Simulation summary

tetragonal HfRb₂F₆ in I4/m, #87
functional: HSE
calculated band gap: 8.7 eV

rhombohedral HgCs₄As₂ in R3̄m, #166
functional: r2SCAN+rVV10
formation energy: -0.6 eV/atom

tetragonal ZnAg₂GeTe₄ in I4̄2m, #121
functional: r2SCAN+rVV10
theoretical density: 5.97 g/cm³
energy relative to competing phases: 23 meV/atom
cohesive energy E_c: 2.91 eV/atom

Ba2MnIF5 in Immm
functional: HSE
calculated E_g (direct): 5.68 eV
theoretical density: 5.02 g/cm³

cubic VOF in P2₁3, #198
functional: GGA-PBE
shear modulus G: 78 GPa
modulus of elasticity in tension: 203 GPa

chalcopyrite AlCuSe₂
functional: HSE
calculated E_g (direct): 2.28 eV
theoretical density: 4.70 g/cm³
energy relative to competing phases: -77 meV/atom
expt.: band gap 2.71 eV (chalcopyrite), density 4.7 g/cm³ (chalcopyrite)

double perovskite TiZnLa₂O₆
functional: r²SCAN
calculated band gap: 3.4 eV
expt.: band gap 3.9 eV (powder, diffuse reflectance)

Tl2TeCl6 in Fd-3m
functional: r2SCAN+rVV10
net spin moment: 0.0 Bohr magnetons per atom